DFT results

Ti5Au2Al in I4/mmm, (100) face, 8.0 Å thick film; hybrid DFT (HSE06); calculated band gap E_g 0.00 eV
HfZr2TiN4 in P-6m2; EV93; calculated band gap E_g 0.00 eV
ZrOsAs in P-62m, (10-10) surface, 22.7 Å film; DFT (PBEsol); calculated band gap E_g 0.00 eV; vs expt.: bulk ZrOsAs (C22 (Fe2P type), P-62m): band gap 0 eV (a metal, no gap)
BaCaAsF, (101) thin film, thickness: approx. 8 Å, indexing: ordered cell; sX-LDA; calculated band gap E_g 1.55 eV
K2TlPO4 in Imm2, (100) face, 11.3 Å thick film; r²SCAN+D4; calculated band gap E_g 3.97 eV
CoPd in P-6m2; HSE12s; calculated band gap E_g 0.00 eV; vs expt.: Pd0.5Co0.5 (alloy): band gap 0 eV (metallic, no gap)
Ru2NiAl2 in I4mm; HSE12; calculated band gap E_g 0.00 eV
BaSrCl4 in R-3m, (11-20) face, 7.5 Å thick film; hybrid DFT (HSE06); calculated band gap E_g 5.66 eV
Ti5NbAl6 in Immm; hybrid DFT (HSE06); calculated band gap E_g 0.00 eV
MgLa2 in P4/mmm, (110) surface, 10.6 Å film; r²SCAN+SOC; calculated band gap E_g 0.00 eV
Hg2Zn3Se3Te2 in R3m; HSE12; calculated band gap E_g 0.39 eV
MgLaAu4Zn2 in R-3m, (10-10) face, 6.4 Å thick film; hybrid DFT (HSE06); calculated band gap E_g 0.00 eV
Li6TaBiO8 in Fmm2; hybrid DFT (HSE06); calculated band gap E_g 3.89 eV
Cs2PbSnGeTe4 in Cm; r²SCAN-L; calculated band gap E_g 0.92 eV
Hf2ZrNi in P4/mmm; r²SCAN+rVV10; calculated band gap E_g 0.00 eV
Sc5S6 in C2/m, (010) face, 16.3 Å thick film; hybrid DFT (HSE06); calculated band gap E_g 0.00 eV
CoInSn in P4/mbm; hybrid DFT (HSE06); calculated band gap E_g 0.00 eV
AlIn4GaSe6 in Cm; HSE06+D3; calculated band gap E_g 1.56 eV
Sr2SnO2S2 in C2/m, (010) face, 5.7 Å thick film; DFT (r2SCAN); calculated band gap E_g 1.91 eV
Ti2AlC in R3m, (11-20) face, 4.5 Å thick film; HISS; calculated band gap E_g 0.00 eV; vs expt.: bulk Ti2AlC (MAX phase, P63/mmc): band gap 0 eV (a metal, no gap)
CsCaHCl2 in P4/mmm; hybrid DFT (HSE06); calculated band gap E_g 4.73 eV
Ca2Pd2In3, (110) film, about 8 Å thick (on the ordered crystal's own axes), with Ba for the outermost Ca; hybrid DFT (HSE06); calculated band gap E_g 0.00 eV
Ba8Ca in I4/mmm, (100) face, 19.1 Å thick film; DFT (r2SCAN); calculated band gap E_g 0.00 eV
Pd3AuBi6Sb2 in R-3, (0001) face, 4.0 Å thick film; hybrid DFT (HSE06); calculated band gap E_g 0.00 eV
SrMgSn in Pnma, (001) face, 4.4 Å thick film; DFT (r2SCAN); calculated band gap E_g 0.82 eV
Pt2S3Se in Cm, sheet, 1 layer; HSE06+D3; calculated band gap E_g 2.44 eV
Mg2SiO4 in P-3m1; r²SCAN+D3(BJ); calculated band gap E_g 5.74 eV; vs expt.: Mg2SiO4 (forsterite, Pnma): band gap 8.8 eV
FeSi2 in P4/mmm, (001) face, 5.1 Å thick film; r²SCAN+rVV10; calculated band gap E_g 0.00 eV; vs expt.: bulk FeSi2 (beta (orthorhombic), Cmce): band gap 0.81 eV (single crystal, 4 K, optical transmission)
TiAl3, (111) film, about 11 Å thick; hybrid DFT (HSE06); calculated band gap E_g 0.00 eV
HfZr2Zn3 in P4/mmm, (101) face, 12.4 Å thick film; mBEEF; calculated band gap E_g 0.00 eV
SrAgIn in P-62m, (10-10) face, 6.7 Å thick film; HISS; calculated band gap E_g 0.00 eV
BaSe2S in P-42_1m, (100) face, 3.5 Å thick film; PBEsol+D3(BJ); calculated band gap E_g 0.69 eV